Relaxed structures from a DFT study of interstitial Mn in SnO2 (P42/mnm)

They can include metastable forms and reference structures, such as a clean host or a free molecule. Learned potentials proposed many of the starting structures, and made any amorphous part.

A periodic cell (MnO96Sn48, charge +4, atomic moments summing to 2.9 μB), relaxed in r2SCAN:
145
Lattice="-9.5187 -9.5187 0 9.5187 -9.5187 0 0 -9.5187 9.6027" pbc="T T T"
O 1.353 -17.515 0
O -1.41 -15.789 0
Sn -4.738 -14.293 0
Sn -0.019 -14.264 0
Sn 4.764 -14.253 0
O -3.348 -12.768 0
O 1.438 -12.827 0
O 6.208 -12.819 0
O -6.111 -11.041 0
O 3.321 -10.998 0
O -1.54 -10.921 0
Sn -4.404 -9.597 0
Mn -7.138 -9.519 0
Sn -0.013 -9.498 0
Sn 4.773 -9.538 0
Sn 9.165 -9.441 0
O 6.3 -8.116 0
O -3.313 -7.978 0
O 1.439 -8.039 0
O -6.213 -6.225 0
O -1.448 -6.218 0
O 3.324 -6.211 0
Sn -0.004 -4.784 0
O 1.455 -3.294 0
O -1.445 -1.541 0
O -8.341 -10.259 1.335
O -5.935 -8.778 1.335
Sn -2.407 -16.622 1.619
O -3.814 -15.173 1.599
O 0.907 -15.173 1.606
O -5.665 -13.383 1.605
O -0.943 -13.383 1.599
O 3.803 -13.386 1.607
Sn -2.35 -11.934 1.619
Sn 2.366 -11.897 1.59
Sn 7.122 -11.941 1.617
O 0.909 -10.441 1.584
O 5.722 -10.444 1.599
O -0.961 -8.593 1.599
O 3.85 -8.597 1.585
Sn -2.362 -7.096 1.617
Sn 2.394 -7.14 1.591
O -3.834 -5.665 1.597
O 0.957 -5.652 1.607
O -0.924 -3.853 1.598
O -0.941 -18.106 1.677
Sn 2.386 -16.507 1.652
Sn -7.144 -12.05 1.652
O -3.816 -10.449 1.678
O -1.354 -20.509 3.152
O -3.329 -17.572 3.202
O 1.483 -17.568 3.174
O 3.376 -15.777 3.229
O -6.187 -15.744 3.194
O -1.452 -15.75 3.216
Sn -4.736 -14.286 3.222
Sn -0.022 -14.271 3.222
Sn 4.775 -14.252 3.206
O -8.134 -12.78 3.229
O -3.306 -12.807 3.216
O 1.429 -12.812 3.194
O 6.223 -12.803 3.221
O -6.241 -10.989 3.174
O -1.429 -10.984 3.202
O 3.31 -10.984 3.186
Sn 0.003 -9.51 3.177
Sn 4.758 -9.528 3.177
O 1.45 -8.054 3.186
O -3.404 -8.046 3.152
O -1.462 -6.234 3.222
Sn -0.014 -4.786 3.206
Sn 0.02 -18.991 3.252
Sn -4.777 -9.565 3.253
Sn -2.343 -21.397 4.795
Sn 2.375 -21.415 4.832
O -3.81 -19.956 4.777
O 0.958 -19.922 4.8
O 3.802 -18.154 4.8
O -0.949 -18.119 4.826
Sn -2.415 -16.678 4.808
Sn 2.385 -16.66 4.832
Sn 7.103 -16.677 4.795
O -8.575 -15.198 4.806
O -3.824 -15.193 4.815
O 0.944 -15.198 4.797
O 5.695 -15.193 4.788
O -5.702 -13.358 4.797
O -0.934 -13.363 4.815
O 3.817 -13.358 4.806
O 8.585 -13.362 4.788
Sn -2.343 -11.878 4.808
Sn 2.375 -11.897 4.771
O -3.81 -10.437 4.826
O 0.958 -10.403 4.802
O -0.949 -8.601 4.776
O 3.802 -8.635 4.802
Sn 2.385 -7.141 4.771
Sn 0.019 -9.472 6.35
Sn -0.022 -23.789 6.38
O 1.429 -22.33 6.409
O -1.429 -20.503 6.401
O 3.31 -20.503 6.417
Sn -4.778 -19.084 6.35
Sn 0.002 -19.029 6.425
Sn 4.758 -19.047 6.426
O 1.45 -17.572 6.417
O 6.19 -17.572 6.401
O -6.142 -15.777 6.374
O -1.462 -15.753 6.381
O 3.331 -15.744 6.409
O 8.067 -15.749 6.387
Sn -4.744 -14.252 6.397
Sn -0.014 -14.305 6.396
Sn 4.782 -14.285 6.381
O -3.295 -12.803 6.381
O 1.384 -12.78 6.374
O 6.213 -12.807 6.387
O 3.278 -10.989 6.428
O 1.483 -8.049 6.428
O -3.404 -17.566 6.451
O -1.354 -10.991 6.451
O -3.817 -19.969 7.925
O 8.577 -18.107 7.926
O 0.907 -24.692 7.997
O -0.943 -22.902 8.004
O 3.803 -22.904 7.995
Sn -2.35 -21.453 7.984
Sn 2.366 -21.416 8.012
O 0.91 -19.959 8.018
O 5.722 -19.963 8.004
O -0.961 -18.111 8.003
O 3.851 -18.116 8.018
Sn 2.394 -16.659 8.012
Sn -2.362 -16.614 7.986
Sn 7.111 -16.622 7.984
Sn -7.132 -16.507 7.95
O -3.834 -15.184 8.005
O 0.957 -15.171 7.995
O 5.705 -15.173 8.003
O -0.924 -13.372 8.005
O 3.854 -13.383 7.997
Sn 2.375 -12.05 7.95
Sn -2.396 -11.941 7.986
O -5.935 -18.297 8.267
O 1.178 -10.259 8.268

A periodic cell (MnO48Sn24, charge +4, net moment 3 μB), relaxed in HSE06 with forces of up to 0.14 eV/Å left:
73
Lattice="9.5187 0 0 0 9.5187 0 0 0 9.6027" pbc="T T T"
Mn 2.365 0.003 0.01
Sn 9.164 0.08 0.01
O 1.358 1.528 0.01
O 6.277 1.483 0.009
O 8.1 3.239 0.01
O 3.312 3.291 0.01
Sn 4.779 4.769 0.01
Sn 9.471 4.754 0.009
O 1.42 6.231 0.01
O 6.151 6.284 0.01
O 3.373 7.996 0.01
O 7.974 8.04 0.009
Sn 5.089 9.442 0.01
O 3.576 0.734 1.337
O 1.157 8.787 1.339
Sn 7.118 2.455 1.644
O 0.923 3.906 1.618
O 5.696 3.888 1.607
O 3.809 5.617 1.618
O 8.556 5.635 1.607
Sn 7.135 7.067 1.644
O 8.533 0.921 1.671
Sn 2.377 2.542 1.653
Sn 2.354 6.981 1.654
O 5.718 8.6 1.672
Sn 0.01 0.058 3.233
O 1.464 1.49 3.172
O 6.08 1.483 3.163
O 3.378 3.252 3.226
O 8.047 3.259 3.244
Sn 9.464 4.744 3.236
Sn 4.786 4.779 3.235
O 1.353 6.271 3.227
O 6.204 6.265 3.244
O 3.269 8.033 3.172
O 8.171 8.038 3.163
Sn 4.722 9.465 3.234
O 3.765 0.845 4.811
O 8.538 0.903 4.811
Sn 7.055 2.337 4.811
Sn 2.378 2.382 4.811
O 0.943 3.852 4.811
O 5.692 3.857 4.811
O 3.79 5.67 4.811
O 8.559 5.665 4.811
Sn 2.355 7.141 4.811
Sn 7.197 7.186 4.812
O 5.714 8.619 4.811
O 0.968 8.678 4.811
Sn 0.01 0.058 6.388
O 1.463 1.49 6.449
O 3.379 3.252 6.395
O 8.047 3.258 6.378
Sn 9.464 4.743 6.386
Sn 4.787 4.779 6.386
O 1.354 6.27 6.395
O 6.204 6.264 6.378
Sn 4.722 9.465 6.389
O 6.08 1.484 6.459
O 3.268 8.033 6.45
O 8.172 8.04 6.46
O 8.534 0.922 7.951
Sn 2.378 2.542 7.969
Sn 7.118 2.455 7.978
O 0.923 3.906 8.004
O 5.696 3.888 8.016
O 3.809 5.616 8.004
O 8.556 5.635 8.015
Sn 2.354 6.98 7.969
Sn 7.134 7.067 7.977
O 5.718 8.6 7.951
O 3.575 0.734 8.284
O 1.157 8.788 8.284

A periodic cell (MnO48Sn24, charge +3, net moment 4 μB), relaxed in HSE06 with forces of up to 0.23 eV/Å left:
73
Lattice="9.5187 0 0 0 9.5187 0 0 0 9.6027" pbc="T T T"
Mn 2.366 0.002 0.011
Sn 9.17 0.048 0.005
O 1.364 1.529 0.01
O 6.291 1.497 0.009
O 3.308 3.296 0.009
O 8.097 3.261 0.01
Sn 4.768 4.768 0.01
Sn 9.483 4.754 0.01
O 1.425 6.227 0.01
O 6.154 6.262 0.009
O 3.368 7.994 0.011
O 7.96 8.026 0.009
Sn 5.081 9.475 0.013
O 3.699 0.804 1.444
O 1.045 8.727 1.432
Sn 7.126 2.451 1.643
O 0.932 3.899 1.62
O 5.69 3.88 1.607
O 3.802 5.622 1.619
O 8.562 5.641 1.607
Sn 7.126 7.071 1.643
O 8.531 0.922 1.66
Sn 2.397 2.524 1.659
Sn 2.339 6.998 1.658
O 5.722 8.598 1.664
Sn 0.019 0.023 3.215
O 1.459 1.488 3.172
O 6.116 1.488 3.179
O 3.362 3.272 3.24
O 8.056 3.268 3.24
Sn 9.469 4.75 3.235
Sn 4.783 4.772 3.235
O 1.369 6.253 3.238
O 6.196 6.254 3.239
O 3.274 8.035 3.172
O 8.14 8.034 3.176
Sn 4.713 9.503 3.215
O 3.764 0.865 4.812
O 8.564 0.894 4.811
Sn 7.083 2.333 4.813
Sn 2.361 2.375 4.812
O 0.932 3.849 4.811
O 5.699 3.853 4.811
O 3.8 5.673 4.811
O 8.552 5.67 4.811
Sn 2.372 7.147 4.811
Sn 7.168 7.19 4.811
O 5.687 8.629 4.811
O 0.969 8.657 4.81
Sn 0.02 0.02 6.407
O 1.458 1.488 6.45
O 6.111 1.488 6.447
O 3.363 3.269 6.385
O 8.056 3.269 6.383
Sn 4.782 4.772 6.387
Sn 9.468 4.75 6.386
O 1.37 6.251 6.382
O 6.194 6.254 6.383
O 8.136 8.035 6.443
Sn 4.713 9.5 6.407
O 3.273 8.035 6.45
O 8.528 0.925 7.958
Sn 2.394 2.523 7.964
Sn 7.126 2.452 7.979
O 0.931 3.9 8.002
O 5.689 3.881 8.015
O 3.8 5.624 8.003
O 8.562 5.642 8.014
Sn 2.335 7 7.963
Sn 7.126 7.071 7.978
O 5.721 8.6 7.961
O 3.687 0.796 8.191
O 1.033 8.719 8.178

A periodic cell (MnO48Sn24, charge +2, net moment 5 μB), relaxed in HSE06 with forces of up to 0.15 eV/Å left:
73
Lattice="9.5187 0 0 0 9.5187 0 0 0 9.6027" pbc="T T T"
Mn 2.366 0.002 0.014
Sn 9.208 0.057 0.01
O 6.286 1.485 0.01
O 1.283 1.628 0.011
O 3.308 3.302 0.009
O 8.081 3.279 0.01
Sn 4.758 4.771 0.01
Sn 9.493 4.751 0.009
O 1.425 6.221 0.01
O 6.17 6.244 0.009
O 3.45 7.894 0.009
O 7.964 8.038 0.009
Sn 5.042 9.465 0.009
O 3.761 0.852 1.496
O 0.968 8.668 1.5
Sn 7.126 2.442 1.64
Sn 2.375 2.501 1.641
O 0.931 3.913 1.631
O 5.684 3.868 1.607
O 3.801 5.61 1.63
O 8.567 5.654 1.607
Sn 2.356 7.021 1.641
Sn 7.125 7.08 1.64
O 8.517 0.919 1.663
O 5.734 8.604 1.662
Sn 0.017 0.001 3.208
Sn 4.715 0.002 3.207
O 1.448 1.483 3.175
O 6.139 1.49 3.193
O 3.336 3.275 3.235
O 8.06 3.285 3.233
Sn 4.772 4.758 3.234
Sn 9.479 4.765 3.234
O 1.396 6.247 3.236
O 6.191 6.238 3.233
O 3.284 8.038 3.175
O 8.111 8.033 3.194
O 3.774 0.88 4.811
O 8.577 0.893 4.811
Sn 7.108 2.346 4.81
Sn 2.351 2.369 4.811
O 0.925 3.848 4.811
O 5.696 3.844 4.811
O 3.807 5.673 4.811
O 8.555 5.678 4.811
Sn 2.382 7.154 4.811
Sn 7.143 7.177 4.811
O 0.958 8.642 4.811
O 5.674 8.63 4.811
Sn 0.017 0.001 6.415
Sn 4.715 0.003 6.413
O 1.448 1.484 6.446
O 6.14 1.49 6.428
O 3.336 3.275 6.386
O 8.06 3.284 6.388
Sn 4.771 4.758 6.388
Sn 9.48 4.764 6.388
O 1.396 6.248 6.388
O 6.191 6.237 6.388
O 3.284 8.04 6.446
O 8.112 8.033 6.429
O 8.517 0.918 7.959
Sn 7.126 2.442 7.982
Sn 2.377 2.5 7.981
O 0.932 3.912 7.992
O 5.685 3.868 8.015
O 3.802 5.611 7.992
O 8.567 5.654 8.015
Sn 2.358 7.023 7.982
Sn 7.125 7.08 7.982
O 5.734 8.603 7.959
O 3.764 0.854 8.123
O 0.972 8.672 8.126

A periodic cell (MnO48Sn24, charge +1), relaxed in HSE06 with forces of up to 0.17 eV/Å left:
73
Lattice="9.5187 0 0 0 9.5187 0 0 0 9.6027" pbc="T T T"
Sn 9.38 0.034 -0.001
O 6.265 1.465 0.001
O 1.409 1.68 -0.001
O 3.363 3.346 0
O 8.091 3.263 0
Sn 4.816 4.766 0.001
Sn 9.479 4.754 0
O 6.212 6.256 0.001
O 3.368 7.822 -0.001
O 8.042 8.057 0
Sn 4.925 9.494 0.003
O 3.696 0.873 1.544
O 1.106 8.677 1.513
O 8.595 0.907 1.63
Sn 7.156 2.394 1.623
Sn 2.399 2.523 1.626
O 0.921 3.909 1.624
O 5.736 3.852 1.604
O 3.86 5.61 1.625
O 8.563 5.668 1.605
Sn 2.381 6.995 1.624
Sn 7.145 7.128 1.621
O 5.708 8.615 1.633
Sn 0.079 0.008 3.2
O 1.456 1.515 3.188
O 6.166 1.461 3.18
O 3.349 3.312 3.232
O 8.07 3.27 3.22
Sn 4.819 4.758 3.221
Sn 9.482 4.765 3.219
O 1.425 6.221 3.231
O 6.23 6.255 3.221
O 3.321 8.011 3.185
O 8.14 8.062 3.176
Sn 4.705 9.517 3.204
O 3.79 0.906 4.803
O 8.608 0.887 4.801
Sn 7.133 2.317 4.801
Sn 2.367 2.401 4.801
O 5.733 3.831 4.802
O 0.915 3.858 4.801
O 3.866 5.671 4.802
O 8.566 5.694 4.801
Sn 2.416 7.127 4.802
Sn 7.169 7.207 4.801
O 0.992 8.62 4.8
O 5.692 8.636 4.803
Sn 0.077 0.007 6.401
Sn 4.703 0 6.402
O 1.454 1.516 6.413
O 6.165 1.461 6.425
O 3.351 3.311 6.37
O 8.069 3.269 6.382
Sn 4.819 4.758 6.382
Sn 9.48 4.768 6.382
O 1.426 6.221 6.374
O 6.231 6.255 6.382
O 3.321 8.012 6.418
O 8.14 8.062 6.426
O 8.594 0.908 7.973
Sn 7.155 2.395 7.981
Sn 2.395 2.526 7.974
O 0.917 3.909 7.977
O 5.735 3.853 7.999
O 3.862 5.614 7.978
O 8.562 5.67 7.998
Sn 2.382 6.997 7.979
Sn 7.144 7.13 7.981
O 5.707 8.617 7.971
O 3.684 0.869 8.066
O 1.103 8.678 8.087
Mn 2.421 0.006 9.599
O 1.41 6.172 9.601

A periodic cell (MnO48Sn24, charge +1, net moment 4 μB), relaxed in HSE06 with forces of up to 0.15 eV/Å left:
73
Lattice="9.5187 0 0 0 9.5187 0 0 0 9.6027" pbc="T T T"
Sn 9.24 0.056 0.001
O 6.314 1.485 0
O 1.325 1.637 0
O 3.332 3.316 0.001
O 8.103 3.294 0
Sn 0 4.753 0
Sn 4.783 4.771 0.001
O 1.448 6.209 -0.001
O 6.198 6.231 0
O 3.457 7.882 0
O 7.984 8.045 0
Sn 5.066 9.47 0
O 3.789 0.858 1.501
O 0.994 8.668 1.494
Sn 7.155 2.444 1.629
Sn 2.405 2.501 1.636
O 0.95 3.905 1.621
O 5.71 3.865 1.6
O 3.832 5.617 1.623
O 8.592 5.66 1.601
Sn 2.379 7.022 1.635
Sn 7.148 7.081 1.628
O 8.548 0.929 1.657
O 5.752 8.595 1.654
Sn 4.741 0.009 3.204
O 1.472 1.477 3.17
O 6.172 1.489 3.181
O 3.354 3.29 3.231
O 8.08 3.295 3.226
Sn 4.794 4.759 3.226
Sn 9.507 4.766 3.225
O 1.427 6.236 3.23
O 6.221 6.23 3.225
O 3.309 8.047 3.17
O 8.13 8.036 3.18
Sn 0.04 9.517 3.205
O 3.798 0.897 4.803
O 8.602 0.899 4.803
Sn 7.131 2.337 4.802
Sn 2.37 2.373 4.801
O 0.941 3.844 4.801
O 5.717 3.835 4.801
O 3.842 5.682 4.803
O 8.583 5.689 4.802
Sn 2.411 7.152 4.801
Sn 7.169 7.188 4.801
O 0.984 8.628 4.8
O 5.697 8.625 4.8
Sn 4.741 0.009 6.399
O 1.473 1.478 6.433
O 6.171 1.489 6.423
O 3.355 3.29 6.372
O 8.08 3.295 6.377
Sn 4.795 4.758 6.377
Sn 9.507 4.767 6.377
O 1.427 6.236 6.372
O 6.222 6.23 6.378
O 3.309 8.048 6.433
O 8.13 8.036 6.422
Sn 0.04 9.517 6.399
O 8.548 0.93 7.95
O 5.752 8.596 7.947
Sn 7.155 2.444 7.974
Sn 2.405 2.503 7.967
O 0.95 3.906 7.979
O 5.709 3.864 8.002
O 3.832 5.617 7.982
O 8.592 5.66 8.004
Sn 2.379 7.021 7.968
Sn 7.148 7.082 7.974
O 3.79 0.859 8.106
O 0.995 8.669 8.105
Mn 2.397 0.003 9.598

A periodic cell (MnO48Sn24, charge +5), relaxed in HSE06 with forces of up to 0.13 eV/Å left:
73
Lattice="9.5187 0 0 0 9.5187 0 0 0 9.6027" pbc="T T T"
Mn 2.395 0.007 0.004
Sn 9.192 0.094 -0.001
O 6.279 1.486 0
O 8.113 3.239 0
O 3.339 3.268 0.001
Sn 4.817 4.763 0
Sn 9.483 4.763 -0.001
O 1.442 6.257 0.001
O 6.186 6.287 0
O 3.396 8.019 -0.001
O 8.017 8.04 0
O 3.533 0.711 1.284
O 1.248 8.813 1.287
Sn 7.136 2.458 1.636
O 0.941 3.912 1.599
O 5.713 3.886 1.602
O 3.839 5.614 1.599
O 8.588 5.639 1.602
Sn 7.165 7.066 1.636
O 8.567 0.926 1.665
Sn 2.393 2.557 1.653
Sn 2.388 6.973 1.652
O 5.733 8.597 1.668
Sn 0.005 0.078 3.25
O 1.489 1.478 3.155
O 6.105 1.48 3.151
O 3.402 3.254 3.22
O 8.066 3.261 3.233
Sn 9.493 4.738 3.23
Sn 4.807 4.789 3.229
O 1.381 6.272 3.22
O 6.235 6.264 3.233
O 3.296 8.048 3.156
O 8.197 8.044 3.15
Sn 4.777 9.446 3.252
O 3.798 0.839 4.802
O 8.542 0.925 4.803
Sn 2.408 2.373 4.801
Sn 7.066 2.355 4.802
O 0.966 3.837 4.801
O 5.707 3.862 4.801
O 3.817 5.688 4.8
O 8.594 5.662 4.802
Sn 2.375 7.153 4.802
Sn 7.236 7.171 4.802
O 5.759 8.599 4.804
O 0.985 8.687 4.801
Sn 0.01 0.075 6.356
O 1.489 1.478 6.446
O 3.402 3.254 6.382
O 8.066 3.262 6.37
Sn 9.495 4.737 6.373
Sn 4.806 4.788 6.373
O 1.381 6.271 6.382
O 6.236 6.261 6.37
O 3.295 8.046 6.447
Sn 4.773 9.45 6.356
O 6.103 1.482 6.453
O 8.198 8.044 6.453
O 8.567 0.927 7.937
Sn 2.396 2.554 7.95
O 5.736 8.597 7.934
Sn 7.136 2.458 7.967
O 0.944 3.911 8.004
O 5.712 3.886 8.001
O 3.837 5.613 8.003
O 8.589 5.639 8
Sn 2.386 6.973 7.951
Sn 7.165 7.065 7.966
O 3.536 0.712 8.312
O 1.246 8.813 8.315
O 1.388 1.506 9.602
Sn 5.115 9.423 9.601

A periodic cell (MnO48Sn24, charge +5, net moment 2 μB), relaxed in HSE06:
73
Lattice="9.5187 0 0 0 9.5187 0 0 0 9.6027" pbc="T T T"
Mn 2.377 0.006 0
Sn 9.174 0.089 0
O 1.373 1.529 0
O 6.286 1.489 0.001
O 8.102 3.25 0
O 3.324 3.304 0
Sn 4.794 4.771 0
Sn 9.479 4.759 0
O 1.431 6.226 0
O 6.172 6.28 0
O 3.382 8.001 0
O 7.989 8.041 -0.001
Sn 5.099 9.442 0
O 3.59 0.735 1.327
O 1.165 8.796 1.327
Sn 2.395 2.538 1.638
Sn 7.124 2.458 1.632
O 0.931 3.899 1.605
O 5.706 3.894 1.607
O 3.826 5.633 1.605
O 8.567 5.635 1.607
Sn 2.359 6.993 1.638
Sn 7.151 7.073 1.631
O 8.54 0.928 1.67
O 5.732 8.598 1.67
Sn 0.035 0.061 3.22
O 1.477 1.497 3.163
O 6.089 1.489 3.157
O 3.382 3.266 3.223
Sn 9.495 4.742 3.216
Sn 4.778 4.787 3.216
O 1.373 6.263 3.223
O 3.279 8.033 3.163
O 8.187 8.038 3.159
Sn 4.72 9.47 3.219
O 8.048 3.274 3.25
O 6.229 6.252 3.251
O 3.781 0.854 4.802
O 8.557 0.905 4.803
Sn 7.069 2.302 4.8
Sn 2.385 2.378 4.802
O 0.939 3.85 4.802
O 5.706 3.849 4.801
O 3.816 5.681 4.801
O 8.568 5.681 4.802
Sn 2.37 7.153 4.801
Sn 7.205 7.228 4.803
O 5.717 8.626 4.801
O 0.975 8.676 4.801
Sn 0.036 0.06 6.383
O 1.476 1.498 6.44
O 6.087 1.492 6.444
O 3.382 3.268 6.38
O 8.045 3.278 6.352
Sn 9.497 4.744 6.387
Sn 4.779 4.788 6.386
O 1.373 6.265 6.38
O 6.226 6.256 6.353
O 3.278 8.033 6.439
O 8.185 8.042 6.446
Sn 4.72 9.469 6.383
O 8.542 0.932 7.932
O 5.734 8.602 7.933
Sn 2.396 2.538 7.964
Sn 7.123 2.457 7.972
O 0.93 3.897 7.998
O 5.707 3.895 7.996
O 3.824 5.632 7.997
O 8.568 5.636 7.995
Sn 2.36 6.993 7.965
Sn 7.149 7.073 7.971
O 3.59 0.735 8.276
O 1.164 8.795 8.276

A periodic cell (MnO48Sn24, charge +4, net moment 3 μB), relaxed in DD-RSH-CAM:
73
Lattice="9.5187 0 0 0 9.5187 0 0 0 9.6027" pbc="T T T"
Mn 2.366 0.002 0.01
Sn 9.173 0.058 0.009
O 1.369 1.519 0.01
O 6.293 1.484 0.01
O 3.284 3.31 0.01
O 8.074 3.27 0.01
Sn 4.78 4.758 0.01
Sn 9.472 4.765 0.01
O 1.449 6.213 0.01
O 6.177 6.253 0.01
O 3.363 8.003 0.01
O 7.958 8.038 0.01
Sn 5.079 9.464 0.01
O 3.568 0.735 1.32
O 1.165 8.788 1.321
Sn 7.122 2.455 1.643
O 0.901 3.893 1.617
O 5.675 3.867 1.612
O 3.831 5.63 1.616
O 8.576 5.656 1.611
Sn 7.129 7.068 1.643
O 8.546 0.923 1.665
Sn 2.365 2.536 1.65
Sn 2.367 6.986 1.651
O 5.705 8.599 1.666
Sn 9.512 0.069 3.243
O 1.46 1.486 3.178
O 6.102 1.47 3.167
O 3.352 3.265 3.225
O 8.032 3.274 3.241
Sn 9.473 4.745 3.236
Sn 4.778 4.778 3.236
O 6.219 6.248 3.241
O 1.381 6.257 3.225
O 3.273 8.037 3.178
O 8.149 8.052 3.166
Sn 4.739 9.453 3.244
O 3.787 0.854 4.811
O 8.54 0.927 4.811
Sn 2.375 2.378 4.811
Sn 7.053 2.353 4.811
O 0.926 3.843 4.811
O 5.671 3.848 4.811
O 3.806 5.679 4.811
O 8.579 5.674 4.811
Sn 2.357 7.144 4.811
Sn 7.198 7.17 4.811
O 5.71 8.595 4.811
O 0.945 8.668 4.811
Sn 9.512 0.069 6.378
O 1.46 1.486 6.444
O 3.352 3.265 6.397
O 8.033 3.274 6.381
Sn 9.473 4.745 6.387
Sn 4.778 4.777 6.387
O 6.219 6.248 6.381
O 1.381 6.257 6.397
O 3.272 8.037 6.444
Sn 4.739 9.453 6.379
O 6.101 1.471 6.456
O 8.149 8.052 6.456
O 8.547 0.923 7.956
Sn 2.365 2.536 7.972
Sn 7.122 2.455 7.979
O 0.902 3.893 8.006
O 5.675 3.867 8.011
O 3.831 5.63 8.005
O 8.576 5.656 8.011
Sn 2.367 6.986 7.972
Sn 7.129 7.067 7.979
O 5.705 8.6 7.957
O 3.568 0.735 8.301
O 1.164 8.788 8.302

A periodic cell (MnO48Sn24, charge +3, net moment 4 μB), relaxed in DD-RSH-CAM with forces of up to 0.16 eV/Å left:
73
Lattice="9.5187 0 0 0 9.5187 0 0 0 9.6027" pbc="T T T"
Mn 2.366 0.002 0.011
Sn 9.179 0.038 0.008
O 1.383 1.52 0.009
O 6.303 1.489 0.01
O 3.292 3.307 0.01
O 8.08 3.276 0.01
Sn 4.769 4.765 0.009
Sn 9.482 4.757 0.01
O 1.441 6.215 0.009
O 6.171 6.246 0.01
O 3.349 8.002 0.011
O 7.948 8.033 0.009
Sn 5.072 9.485 0.012
O 3.7 0.802 1.439
O 1.044 8.727 1.428
Sn 7.127 2.449 1.644
O 0.92 3.895 1.619
O 5.68 3.87 1.61
O 3.814 5.627 1.619
O 8.571 5.652 1.609
Sn 7.125 7.073 1.643
O 8.537 0.922 1.654
Sn 2.386 2.522 1.655
Sn 2.349 7 1.653
O 5.715 8.599 1.656
Sn 0.018 0.027 3.216
O 1.46 1.49 3.176
O 6.128 1.48 3.18
O 3.341 3.282 3.235
O 8.045 3.28 3.237
Sn 4.779 4.77 3.236
Sn 9.474 4.752 3.235
O 1.391 6.241 3.232
O 6.207 6.243 3.236
O 3.273 8.032 3.175
O 8.126 8.043 3.178
Sn 4.714 9.499 3.217
O 3.779 0.873 4.813
O 8.573 0.905 4.811
Sn 7.085 2.337 4.811
Sn 2.361 2.374 4.812
O 0.92 3.844 4.811
O 5.687 3.847 4.812
O 3.813 5.679 4.811
O 8.564 5.675 4.811
Sn 2.372 7.149 4.81
Sn 7.166 7.185 4.81
O 0.954 8.649 4.809
O 5.678 8.617 4.811
Sn 0.018 0.024 6.405
O 1.46 1.49 6.447
O 6.126 1.48 6.444
O 3.341 3.281 6.39
O 8.044 3.279 6.386
Sn 4.777 4.77 6.387
Sn 9.473 4.752 6.386
O 1.392 6.24 6.387
O 6.206 6.243 6.385
O 3.272 8.033 6.447
O 8.122 8.043 6.442
Sn 4.715 9.496 6.405
O 8.536 0.923 7.966
Sn 7.127 2.449 7.979
Sn 2.383 2.522 7.969
O 0.918 3.895 8.003
O 5.68 3.87 8.013
O 3.813 5.628 8.003
O 8.571 5.652 8.012
Sn 2.346 7.001 7.967
Sn 7.124 7.073 7.978
O 5.714 8.601 7.968
O 3.689 0.796 8.195
O 1.032 8.721 8.183

A periodic cell (MnO48Sn24, charge +2, net moment 5 μB), relaxed in DD-RSH-CAM:
73
Lattice="9.5187 0 0 0 9.5187 0 0 0 9.6027" pbc="T T T"
Mn 2.366 0.002 0.013
Sn 9.206 0.053 0.009
O 6.298 1.475 0.009
O 1.292 1.639 0.01
O 3.295 3.308 0.009
O 8.069 3.287 0.009
Sn 4.766 4.764 0.009
Sn 9.486 4.759 0.01
O 1.438 6.215 0.01
O 6.182 6.235 0.01
O 3.441 7.883 0.01
O 7.953 8.048 0.01
Sn 5.045 9.47 0.009
O 3.768 0.849 1.495
O 0.966 8.675 1.496
Sn 7.125 2.438 1.639
Sn 2.366 2.508 1.642
O 0.92 3.914 1.629
O 5.68 3.859 1.609
O 3.813 5.609 1.628
O 8.571 5.663 1.609
Sn 2.365 7.014 1.643
Sn 7.126 7.084 1.64
O 8.527 0.919 1.659
O 5.725 8.604 1.659
Sn 0.015 0.001 3.213
Sn 4.718 0.002 3.213
O 1.451 1.483 3.177
O 6.151 1.484 3.194
O 3.321 3.283 3.232
O 8.048 3.291 3.231
Sn 4.771 4.755 3.232
Sn 9.48 4.767 3.232
O 1.411 6.239 3.233
O 6.203 6.231 3.231
O 3.282 8.039 3.178
O 8.1 8.038 3.194
O 3.781 0.888 4.811
O 8.586 0.902 4.811
Sn 7.108 2.344 4.811
Sn 2.35 2.372 4.811
O 0.911 3.847 4.811
O 5.686 3.84 4.811
O 3.821 5.676 4.811
O 8.565 5.683 4.811
Sn 2.382 7.15 4.811
Sn 7.142 7.179 4.811
O 0.952 8.634 4.812
O 5.665 8.62 4.811
Sn 0.014 0.001 6.409
Sn 4.718 0.003 6.409
O 1.451 1.483 6.444
O 6.151 1.485 6.428
O 3.321 3.283 6.389
O 8.049 3.291 6.391
Sn 4.771 4.755 6.39
Sn 9.48 4.768 6.39
O 1.411 6.24 6.39
O 6.203 6.231 6.391
O 3.282 8.04 6.444
O 8.1 8.038 6.428
O 8.527 0.919 7.963
Sn 7.126 2.438 7.982
Sn 2.367 2.507 7.98
O 0.92 3.913 7.994
O 5.68 3.86 8.013
O 3.813 5.61 7.994
O 8.571 5.663 8.013
Sn 2.366 7.015 7.98
Sn 7.126 7.084 7.982
O 5.724 8.603 7.963
O 3.767 0.848 8.126
O 0.965 8.675 8.127
